Simulation summary

Crystal; Space group; System; experiment; Method; Remark; Result
Ruddlesden–Popper Sr3Ti2O7; I4/mmm; Co substituting for Ti, 1 in 4; undoped Sr3Ti2O7 (I4/mmm): band gap 3.44 eV (powder, 295 K, diffuse reflectance); HSE06 hybrid DFT; doubtful; calculated largest gap near E_F 1.922 eV
In₃Pd₂Sc₃; P-62m, #189; Al substitutional on In (AlIn), 1/9 substitution; -; DFT (PBEsol); -; electronic density of states near the Fermi level (within about 0.4 eV) 0.584 states/eV per atom